First-principles data

[PW91] AsSbSTe₂, ultrathin sheet: ionization potential = 4.77 eV
[PBE] In₃PAs₂ (P3m1), +1.5% biaxial strain in the (0001) plane: volume = 28.9 Å³ per atom
[SevenNet-l3i5 (machine-learned potential)] PtNiGe (I-4m2) (remark: without LO-TO splitting): top optical phonon = 212 cm⁻¹
[PET-OMat-S (machine-learned potential)] RhCuSbAs (P3m1): elastic constant C44 = 12.87 GPa, Poisson's ratio (Hill average) = 0.415, longitudinal speed of sound in a polycrystal = 3.906 km/s, transverse speed of sound in a polycrystal = 1.487 km/s, elastic Debye temperature = 190.8 K
[PBE] ordered Si₁.₅Ge₁.₅N₄ (Pm), -2.25% biaxial strain in the (001) plane: calculated smallest direct gap = 3.695 eV
[PBEsol] cubic SrTiO3 (Pm-3m): volume = 11.8 Å³ per atom [expt.: volume 11.91 Å³/atom (diffraction)]
[PET-MAD-S 1.6 (machine-learned potential)] Ti₂TaHfSi₄ (Pmmm), +1% biaxial strain in the (001) plane: energy relative to the unstrained cell = 1.764 meV/atom, mean in-plane stress, positive in tension = 1.819 GPa
[HSE03] NaMnO₂ (P-1), -0.5% uniaxial strain along [001]: largest spin moment on one atom = 3.296 μB [expt.: unstrained NaMnO2 (P-1): ordered moment 2.92 μB (for Mn, neutron powder diffraction)]